Calculated properties

## Bi3Sc6Te2S in C2/m, no. 12
TM results
remark: doubtful: it includes the strain energy of another functional's geometry
energy of formation: -1.05 eV/atom

## MnCu3LiS4 in P-43m, no. 215
DFT (PBEsol) results
lattice constant a: 5.363 Å

## Ag2GeSSe2 in Cmc21, no. 36
PET-OMAD-S (machine-learned potential) results
volume: 23.5 Å³/atom

## NiY3(100) in Pnma, no. 62, slab thickness = 10.2 Å
DFT (r2SCAN) results
calculated band gap: 0.00 eV
lab value: bulk NiY3 (Pnma): band gap = 0 eV (metallic, no gap)

## BaAuGa2 in R-3m, (11-20) surface, 8.8 Å film
hybrid DFT (HSE06) results
calculated band gap: 0.00 eV

## Bi2ScS4Br in C2/m, no. 12, neutral Va_Bi, 48-atom cell, μ_i = μ_i(pure element)
DFT (r2SCAN) results
defect formation energy: 4.48 eV

## Sr2AgPdNi2Au6 in C2
MACE-MPA-0 (machine-learned potential) results
transverse speed of sound in a polycrystal: 1.714 km/s
elastic Debye temperature: 209.8 K

## In2GaAlN4 in Amm2, neutral In vacancy, 32-atom cell
revPBE0 results
calculated widest gap near the Fermi level: 0.975 eV
calculated gap between filled and empty levels: 0.975 eV
net spin moment of the cell: 3 μB
largest spin moment on one atom: 0.689 μB

## YPdZn in P31m, Ga substituting for Zn, 1 in 9
DFT (PBEsol) results
density of states within about 0.4 eV of the Fermi level: 0.643 states/eV per atom

## BiMg5 in R32, no. 155
r²SCAN+D3(BJ)-ATM results
calculated band gap: 0.00 eV

## WNbS3Se in Pm, no. 6, freestanding sheet, 1-layer
rVV10 results
energy of formation: -0.83 eV/atom

## Al6VTa in P4/mmm, no. 123, Ge_Al (next to 8 Al and 4 V), doped with 8.33% germanium
DFT (r2SCAN) results
lattice constant a: 3.790 Å
lattice constant c: 8.385 Å
mean distance from the doped site to its 12 nearest neighbours: 2.761 Å
change in volume per atom: 0.072 %